Simulation summary

When Ti8Hg6N5 (No. 164) is calculated with r²SCAN, the density is 9.87 g/cm³, the energy above competing phases is 32 meV/atom, the cohesive energy is 4.48 eV/atom and the states at Fermi level is 0.50 per eV per atom.
When gamma-copper pyrovanadate is calculated with r²SCAN+U+rVV10 (remark: the magnetic order is undecided), the largest atomic moment is 0.71 μB, the magnetisation is 0.00 T and the lead of parallel spins over the best other order is -3 meV per magnetic atom. In the lab, Cu2V2O7 (Fdd2) shows an ordered moment of 0.84 μB (for Cu, 5 K, neutron powder diffraction).
We ran r²SCAN on V (vanadium) (No. 229) and found that its volume is 13.3 Å³/atom. Experiment gives V (Im-3m) a volume of 13.85 Å³/atom (diffraction).
We ran r²SCAN (on a learned potential's structures, which DFT didn't relax again where its forces were small, with any size correction from that potential's own relaxations) on BaBeGeO4 (P31c) (ion: Cu, by: interstitial, directions: 1) and found that its migration barrier for interstitial Cu along the easiest path is 1.53 eV.